First-principles data

At the r2SCAN+rVV10 level, Lu4Ba3O9 (R32) shows a shear modulus of 59 GPa and a Young's modulus of 153 GPa.
According to r2SCAN, the (0001) surface of D019 MoRh3 (P63/mmc) (remark: on (0001), O next to Mo, H to Mo and Rh) has a barrier to splitting adsorbed H2O in r2SCAN of 0.56 eV and a transition-state energy for splitting H2O in r2SCAN of -0.203 eV.
According to r2SCAN, interstitial N in ferroelectric orthorhombic ZrO2 has a binding energy of one added N atom of -4.30 eV, a volume that one added N atom takes up of 6.6 Å³ and a change of the cell's net moment with one N atom added of 1 μB.
At the r2SCAN level, C6H9AsO6 (R3c) shows a formation energy of -0.65 eV per atom.
At the r2SCAN level, the orthorhombic perovskite TmLaO3 (100) surface (remark: on (100), next to La, O and Tm) shows a barrier to splitting adsorbed H2 in r2SCAN of 0.19 eV, a barrier to splitting gaseous H2 in r2SCAN of 0.031 eV, an energy of H2's fragments side by side in r2SCAN of -0.52 eV and a transition-state energy for splitting H2 in r2SCAN of 0.03 eV.
At the r2SCAN level, a neutral Ag vacancy in TaAg3S4 (P-43m) (Ag-rich) shows a formation energy of 1.05 eV.
According to HSEsol, Ge38Sb7NI8 (R3) has a net magnetic moment of 0.00 μB per atom.
At the r2SCAN level, the ReTiHf (211) surface (Imma) shows a work function of 3.76 eV.
At the HSE06 with spin-orbit coupling where it matters, at 300 K level, In2CuAgTe2Se2 (C2) shows a density-of-states mass of the holes in HSE06 of 0.42 mₑ.
At the PBEsol level, LaSi (Cmcm) shows a density of 5.63 g/cm³, an energy above competing phases of -56 meV/atom and a states at Fermi level of 0.80 per eV per atom. As measured, LaSi (orthorhombic, Pnma) has a density of 5.386 g/cm³ (X-ray density).
According to r2SCAN+rVV10, Sc2SbS (Pnma) has a net magnetic moment of 0.00 μB per atom.
At the r2SCAN level, CoErC2 (Amm2) shows a volume of 11.6 Å³ per atom.
According to r2SCAN+rVV10, AlGaBaSe4 (P4/nbm) has an elongation of the equilibrium shape of 1.68, a flatness of the equilibrium shape of 1, a share of the equilibrium shape on its main form of face of 49 %, a mean surface energy of the equilibrium shape of 0.45 J/m², a formation energy of a 5 nm particle of -1.280 eV per atom and a sphericity of the equilibrium shape of 0.88.
At the r2SCAN+rVV10 level, Al2CS (I-42d) shows a net magnetic moment of 0.00 μB per atom.
At the r2SCAN+rVV10, against HSE06's band edges level, interstitial Li in HgMg2Te3 (Cc) shows a defect's donor level, below the conduction-band bottom of 0.48 eV, a defect's acceptor level, above the valence-band top of 1.60 eV and a defect's deepest level, from the nearer band edge of 0.48 eV.
According to r2SCAN, Ni16Cr6Si7 (Fm-3m) has a shear modulus of 100 GPa and a Young's modulus of 255 GPa.
At the r2SCAN, against HSE06's band edges level, a Sb-on-Sn substitution in SnS2 (Fd-3m) shows a defect's donor level, below the conduction-band bottom of 0.78 eV, a defect's deepest level, from the nearer band edge of 0.78 eV, a peak of the defect's emission of 0.85 eV and a defect's classical barrier to capture of 0.41 eV.
At the BEEF-vdW level, Hf5Sc (P-62m) shows a formation energy of -0.01 eV per atom.
According to r2SCAN, MoCa3O6 (R-3) has a density of 3.76 g/cm³, an energy above competing phases of -1 meV/atom and a cohesive energy of 5.83 eV/atom.
According to r2SCAN, Nb2BaO6 (Pmma) has a formation energy of -3.10 eV per atom.
At the r2SCAN+rVV10 level, a neutral Hg vacancy in Hg2TeS (R3m) (Hg-rich) shows a formation energy of 0.87 eV.
At the r2SCAN level, Ga3AuMg3 (C2/m) shows a density of 6.01 g/cm³, an energy above competing phases of 19 meV/atom, a cohesive energy of 2.72 eV/atom and a states at Fermi level of 0.27 per eV per atom.
According to r2SCAN+rVV10, ScZr3 (Pm-3m) has a formation energy of 0.06 eV per atom.
At the r2SCAN level, MnLaSi2 (Cmcm) shows a net magnetic moment of 0.00 μB per atom. In experiments on MnLaSi2 (Cmcm), the net moment is 0.45 μB/atom (extrapolated to infinite field, at 4.2 K, by magnetic measurements, on a polycrystal).
At the r2SCAN level, NaAgO (I4/mmm) shows a density of 4.77 g/cm³, an energy above competing phases of -37 meV/atom and a cohesive energy of 3.17 eV/atom.
At the r2SCAN level, HfU3N4 (P2/c) shows a volume of 13.8 Å³ per atom.
At the r2SCAN level, HgRh2Th2 (P4/mbm) shows a net magnetic moment of 0.00 μB per atom.
At the r2SCAN+rVV10 level, PtTe5 (P-3m1) shows a density of 8.07 g/cm³, an energy above competing phases of 58 meV/atom, a cohesive energy of 3.26 eV/atom and a states at Fermi level of 0.23 per eV per atom.
At the r2SCAN level, CaB2C6 (Amm2) shows a net magnetic moment of 0.00 μB per atom.
According to r2SCAN, BaNbS3 (P63/mmc) has a volume of 23.7 Å³ per atom.
At the r2SCAN+U level, Sr3HgV12O32 (C2/m) shows a bulk modulus of 63 GPa.
At the r2SCAN level, the (001) surface of Sr2SnO4 (P42/ncm) (remark: with the H2O split) shows an adsorption energy of H2O on a metal or metalloid ion of -1.62 eV and an adsorption energy of CO on a metal or metalloid ion less that of H2O of 1.33 eV.